DFT results

We ran B3LYP on calcite-type VBO3 in R-3c and found that its lattice constant a is 4.642 Å and its lattice constant c is 14.728 Å. Measurements on it find a = 4.573, c = 14.32 Å (diffraction). When rutile MnF2 in P42/mnm is calculated with rVV10, the lattice constant a is 4.895 Å and the lattice constant c is 3.329 Å. Measurements on it find a = 4.873 Å (rutile).